Compound	Space group	experiment	Method	Calculated band gap [eV]
vanadium dioxyfluoride (VO2F)	P2_1/m	-	HSE06	4.1
thallous hydroxide (TlOH)	Cmc2_1	-	HSE06+D3	1.9
strontium aluminum niobate (Sr2AlNbO6)	Fm-3m	-	HSE06	4.5
lanthanum tungsten nitride (LaWN3)	Pna2_1	LaWN3 (R3c): band gap 1.2 eV (powder)	HSE06	1.4
NbIrO2Cl4	C2/m	-	HSE06	1.9
gallium orthoarsenate (GaAsO4)	Cmcm	-	HSE06	4.0
Al3Pd5MgSi	R3m	-	r2SCAN	0.0
LuTaO4	I41/a	-	r2SCAN	4.9
barium iron tantalate (Ba2FeTaO6)	R-3m	-	r2SCAN	2.4
In2Mg3N	P-3m1	-	r2SCAN	0.0
TiMoRu2As2	R3m	-	HSE06	0.7
rubidium hexafluoroplumbate (Rb2PbF6)	P31c	-	HSE06	5.6
AuSrH	P4/nmm	-	r2SCAN	1.0
Th2Sb3Se	P4mm	-	PBEsol	0.0
TlK2PO4	Imm2	-	HSE06	5.0
diindium triselenide (In2Se3)	Cc	In2Se3 (alpha (3R), rhombohedral layered, R3m): band gap 1.25 eV (300 K, scanning tunnelling spectroscopy)	r2SCAN+rVV10	1.0
Sn3Cd3Lu2	R-3m	-	LDA	0.0
RhCoMnGe	F-43m	-	r2SCAN	0.0
NaLiZnS2	P3m1	NaLiZnS2 (alloy, P-3m1): band gap 3.41 eV (UV-Vis transmission)	DD-r2SCANH with spin-orbit coupling	3.9
barium iodide (BaI2)	P-3m1	-	r2SCAN+rVV10	3.9
Cd5Se4I2	P-4m2	-	HSE06 with spin-orbit coupling	1.7
tetragonal lithium metaborate	-	LiBO2 (P21/c): optical gap 7.56 eV (vacuum-UV transmission cutoff)	DD-RSH-CAM	11.7
rhombohedral bismuth(III) selenide	R-3m	band gap 0.3 eV (298 K)	rev-vdW-DF2	0.2
Ca11Si4O18S	I4/mmm	-	HSE06	5.0
monoclinic germanium arsenide	C2/m	band gap 0.8 eV (monoclinic layered, single crystal, 77 K, scanning tunnelling spectroscopy)	HSE06	0.9
CuGeI3	P6322	-	HSE06	1.9
BaLiP	P-6m2	-	HSE06	1.4
Ge2SiO7B	P1	-	DD-RSH-CAM with spin-orbit coupling	7.3
HgPO2F2	P-1	-	HSE06	4.3
Y2SiTe	R-3m	-	HSE06	0.0
TlSrI3	R-3	-	HSE06	4.0
Ti4PbCa3O12	Pm	-	HSE06	3.0